Calculated properties

Q: What does WC give for BN in F$\bar{4}$3m (uniaxially strained by -2.4% along [110])?
A: The hole conductivity effective mass (directional harmonic mean) is 0.537 m_e.

Task: estimate the PBEsol result for TiHf$_{2}$CN$_{2}$ in P3m1.
Answer: C$_{33}$ 474.7 GPa, C$_{44}$ 201.5 GPa, ħω_p (directional average) 6.174 eV, ω$_{p}$ (basal plane) 6.507 eV, bare c-axis plasma frequency ω$_{p}$,c 5.447 eV and orientation-averaged ρλ product 9.669 10⁻¹⁶ Ω m²

Q: What does MEAM (force field) give for V in Im-3m (-0.75% biaxial strain in the (110) plane)?
A: The E(ε) − E(0) is 1.023 meV per atom and the mean biaxial stress (tension positive) is -1.577 GPa.

Task: estimate the r2SCAN result for GaBAsSb in R3m ((0001) plane strained biaxially by +1.6%).
Answer: E(ε) − E(0) 6.502 meV per atom and mean biaxial stress (tension positive) 3.069 GPa

Q: What does SevenNet-0 (machine-learned potential) give for ZnBeS$_{2}$ in P3m1 (uniaxially strained by +2% along [0001])?
A: The mean atomic volume is 18 Å3/atom.

Q: What does PBEsol give for B2 RhAl in Pm-3m (at 1.5 GPa)?
A: The lattice parameter a is 2.965 Å, the calculated density is 8.275 g/cm^3, the average nearest-neighbor distance is 2.568 Å, the shortest Al–neighbor distance in the first coordination shell is 2.568 Å, the maximum first-shell bond length around aluminum is 2.568 Å and the (V − V$_{0}$)/V$_{0}$ is -0.684 %.
Experimentally, RhAl (B2, Pm-3m) at ambient pressure has a = 2.981 Å. Experimentally, RhAl (Pm-3m) at ambient pressure has a density of 8.1 g/cm³ (X-ray).

Task: estimate the PET-OMat-S (machine-learned potential) result for IrLaSi$_{3}$ in I4mm ((001) plane strained biaxially by +1%).
Answer: mean atomic volume 19 Å3/atom
In the lab, unstrained IrLaSi3 (I4mm) shows a volume of 17.99 Å³/atom (diffraction).

Task: estimate the optB88-vdW result for RuO$_{2}$ in P4$_{2}$/mnm (at 1.5 GPa).
Answer: theoretical electronic band gap 0.0 eV
Measurements on RuO2 (P42/mnm) at ambient pressure find a band gap of 0 eV (a metal, no gap).

Task: estimate the r2SCAN result for NaCl-type HfC (at 16 GPa).
Answer: resistivity ρ at 300 K 11 uOhm cm
In experiments on HfC (rock salt, Fm-3m) at ambient pressure, the resistivity is 45 μΩ cm.

Q: What does PET-OMat-S (machine-learned potential) give for Ta$_{2}$HfC$_{3}$ in P$\bar{3}$m1?
A: The modulus of rigidity (Hill average) is 189.4 GPa, the E$_{VRH}$ is 464.1 GPa, the C$_{11}$ is 520.1 GPa, the C$_{12}$ is 145.2 GPa, the C$_{13}$ is 176.5 GPa and the C$_{33}$ is 493.3 GPa.

Task: estimate the MACE-MPA-0 (machine-learned potential) result for Cu$_{2}$AgPt in I$\bar{4}$m2.
Answer: mean atomic volume 14 Å3/atom

Task: estimate the PET-OMAD-S (machine-learned potential) result for AlB2-type MoB$_{2}$ (at 10 GPa).
Answer: lowest zone-center optical phonon frequency (negative if imaginary) 342.9 1/cm